Simulation summary

CsAuMgTe2 in Cmme was studied in r²SCANh, where its calculated energy band gap equals 2.99 eV.

Al4AsTe3 in I4/mmm was studied in HISS, where its volume per atom equals 22.8 Å³/atom.

Within DFT (PBEsol), rhombohedral RhAcH₆ in R3̄m (remark: doubtful) is found to have a hole eff. mass (directional harmonic avg.) of 0.445 m0.

Within DFT (LDA), tetragonal Mg₄SSe₂Te in P4̄m2 is found to have a calculated energy band gap of 1.89 eV.

Within DFT (PBEsol), monoclinic HgMg₄O₅ in C2/m (remark: without LO-TO splitting) is found to have a highest-frequency Γ mode without LO–TO splitting of 563 1/cm.

Within r²SCAN-L, tetragonal Ga₂AgCaGe in I4mm is found to have a density of states within about 0.2 eV of the Fermi energy of 0.211 states/eV per atom.

Na2YScSe4 in P2/m was studied in DFT (PBEsol), where its static dielectric constant κ equals 16.2.

Within DFT (r2SCAN), tetragonal Ir₈MoCr in P4/m is found to have a density of states within about 0.2 eV of the Fermi energy of 0.780 states/eV per atom, a spin polarization near EF of 10.10 % and a highest spin magnetic moment among all atomic sites of 2.568 μB.

As measured, Si (Fd-3m) at ambient pressure has a volume of 20.02 Å³/atom (diffraction). bct silicon in I4/mmm (external pressure of 6 GPa) was studied in hybrid DFT (HSE06), where its volume per atom equals 20.0 Å³/atom.

Within DFT (PBEsol), rhombohedral Mn₃Hg₂S₂Te₃ in R3m (remark: not the ground state) is found to have a density of states within about 0.2 eV of the Fermi energy of 0.319 states/eV per atom, a spin polarization near EF of -49.97 % and a highest spin magnetic moment among all atomic sites of 4.373 μB.

NbTa2C3 in C2/m was studied in DFT (PBEsol), where its density of states within about 0.4 eV of the Fermi energy equals 0.328 states/eV per atom and its highest zone-center phonon frequency of the computed cell equals 683.8 1/cm.

Within DFT (PBEsol), hexagonal Al₂AuAgO₄ in P6̄m2 (external pressure of 2.5 GPa) (remark: without LO-TO splitting) is found to have a highest-frequency Γ mode without LO–TO splitting of 787 1/cm.